Computed values

1. Al3NPAs (space group Imm2, no. 44): r²SCAN (remark: doubtful) direction-averaged hole mass mh (harmonic mean) 0.371 mₑ
2. AuCu3-type LuGa3: PET-OMAD-S (machine-learned potential) mean atomic volume 17.8 Å^3/atom; vs measured: volume 18.11 Å³/atom (diffraction)
3. Sc3YGaN5 (space group Cm, no. 8): PET-OMat-S (machine-learned potential) polycrystalline shear modulus in the Voigt-Reuss-Hill approximation 82.11 GPa, VRH-averaged elastic modulus E 211.7 GPa, Poisson's ratio from the Hill-averaged bulk and shear moduli 0.289, longitudinal sound speed in the polycrystalline material 7.406 km s⁻¹, transverse sound velocity vt of the polycrystalline aggregate 4.033 km s⁻¹, elastic Debye temperature θD 585.7 K
4. Nb2O5 (space group Pmmn, no. 59), uniaxially strained by +2% along [001]: GGA-PBEsol lattice parameter along the a axis 3.814 Å, cell length b 12.83 Å, c-axis length 4.032 Å, volumetric mass density 4.476 g cm⁻³, average nearest-neighbor distance 1.853 Å, shortest Nb nearest-neighbour distance 1.774 Å; vs measured: unstrained Nb2O5 (phase not stated): density 4.47 g/cm³ (theoretical (fully dense))
5. C49 ZrSi2, +2.4% (001) biaxial strain: GGA-PBE longest Zr–neighbour distance in the first coordination sphere 3.066 Å, lattice strain perpendicular to the (001) planes -1.251 %
6. ordered Hf0.5Ti0.5VSi2 (space group Pm, no. 6): GGA-PBEsol average of the 7 shortest interatomic distances from the V site 2.518 Å
7. AuAg3 (space group Pmmn, no. 59), uniaxially strained by +2.4% along [010]: PET-OMat-S (machine-learned potential) strain energy Es 2.968 meV per atom, stress along the uniaxial loading direction (positive for tension) 2.230 GPa
8. ordered MoS1.75Se0.25 (space group R3m, no. 160): SevenNet-l3i5 (machine-learned potential) mean atomic volume 18.9 Å^3/atom